AgS2TaO7 (Cmcm), +1.6% biaxial strain in the (100) plane; rev-vdW-DF2; mean atomic volume: 14.0 Å3/atom
BiAsTe3 (P21/m); SCAN+rVV10; mean atomic volume: 32.3 Å3/atom
Rh2SiAs (Pmc21); HSE06 hybrid DFT; mean atomic volume: 14.4 Å3/atom
Sb2S2Se (R-3m); DFT-LDA; mean atomic volume: 23.7 Å3/atom
MnPd2Ag (P4/mmm), at 16 GPa; r2SCAN meta-GGA; mean atomic volume: 14.2 Å3/atom
Sr2Hg3ZnGa4 (P-4m2); DFT (PBEsol); mean atomic volume: 22.3 Å3/atom
Zr4B2SbS (P-6m2); HSE06 hybrid DFT; mean atomic volume: 17.5 Å3/atom
CrRhPtPd (P4mm); PET-OMat-S (machine-learned potential); mean atomic volume: 14.1 Å3/atom
delafossite LaCuO2, +1.6% biaxial strain in the (10-10) plane; PET-OMat-S (machine-learned potential); mean atomic volume: 18.6 Å3/atom [lab value: unstrained LaCuO2 (R-3m): volume = 18.10 Å³/atom (diffraction)]
CrV2NbN4 (R3m); DFT (PBEsol); mean atomic volume: 9.0 Å3/atom
YRu3AlSn (P63/mmc), +3.6% biaxial strain in the (0001) plane; r2SCAN+D3(BJ)-ATM; mean atomic volume: 18.9 Å3/atom
Al4NAs3 (Amm2); GFN1-xTB (tight binding) (remark: doubtful: it relaxed to a cell whose proportions differ from the given one's by over 8%); mean atomic volume: 18.3 Å3/atom